DFT results

r2SCAN+D3(BJ) gives SiCAs2 (Pmn21, orthorhombic) (remark: doubtful: the result may have an error that comes from the set-up or the analysis) an avg. 1NN shell distance (As site) of 2.156 angstrom.
HSE06 gives NiPt (P2/m) a D(E) averaged from about 0.4 eV below to about 0.4 eV above EF of 0.337 states/eV per atom, a spin polarization near EF of -19.71 % and a maximum site-projected spin moment of 1.281 μB. In experiments on Ni0.5Pt0.5 (alloy, Fm-3m), the ordered moment is 0.28 μB (for Ni, magnetic diffuse neutron scattering).
PBEsol predicts that ordered PbSe0.5S0.5 (P4/mmm, tetragonal) ((001)-plane biaxial strain: -0.75%) has a V/N of 26.7 A^3/atom.
r²SCAN predicts that NbTa3C2 (C2/m) (-1.5% biaxial strain in the (001) plane) has a D(E) averaged from about 0.4 eV below to about 0.4 eV above EF of 0.275 states/eV per atom, an elastic strain energy of 10.25 meV per atom and an average in-plane stress (tensile positive) of -8.004 GPa.
PBEsol predicts that β1-K2UF6 has a mass per unit volume of 5.229 g/cm³, a mean nearest-neighbour distance of 2.367 angstrom, a unit-cell parameter a of 6.545 angstrom, a lattice parameter c of 3.683 angstrom and a mean bond length between the K site and its 6 nearest neighbours of 2.714 angstrom. Measurements on K2UF6 (P-62m) find a density of 5.1 g/cm³ (β1, hexagonal, X-ray diffraction) and a = 6.54 Å (β1-Na2ThF6 type).
HSE06 gives Ti4Ru2NiAl9 (P4mm, tetragonal) (ε_[001] = +1%, uniaxial) a calculated band gap of 0.00 eV.
PBEsol gives hexagonal Pt2Si (+1.12% shear deformation between [0001] and [1-100]) a calculated band gap of 0.00 eV.
bond-order (force field) predicts that SC16 GaAs (ε_[110] = +2%, uniaxial) has a V/N of 20.9 A^3/atom. Experiment gives unstrained GaAs (F-43m) a volume of 22.59 Å³/atom (diffraction).
r²SCAN predicts that SrNiIn (Pnma, orthorhombic) (in the unit cell of SrPtIn) has a D(E) averaged from about 0.4 eV below to about 0.4 eV above EF of 0.676 states/eV per atom.
r²SCAN predicts that Li4MnVP3O12 (P1, triclinic) has a ΔEf of -2.49 eV atom⁻¹.
r²SCAN gives Hf4ScGaN2 (P-6m2) a unit-cell parameter a of 3.222 angstrom, a lattice parameter c of 14.63 angstrom, a mass per unit volume of 10.81 g/cm³, a mean nearest-neighbour distance of 2.438 angstrom, a shortest Hf nearest-neighbour distance of 2.220 angstrom and a longest Hf–neighbour distance in the first coordination sphere of 2.270 angstrom.
HSE06 predicts that HfAgGe2 (P4/nmm, tetragonal) has a C33 of 162.3 GPa, a C44 of 68.79 GPa, a VRH Poisson's ratio of 0.269, a longitudinal sound velocity vl (polycrystalline) of 4.493 km s⁻¹, a polycrystalline shear wave velocity of 2.525 km s⁻¹ and a Debye temperature derived from elastic moduli of 320.4 K.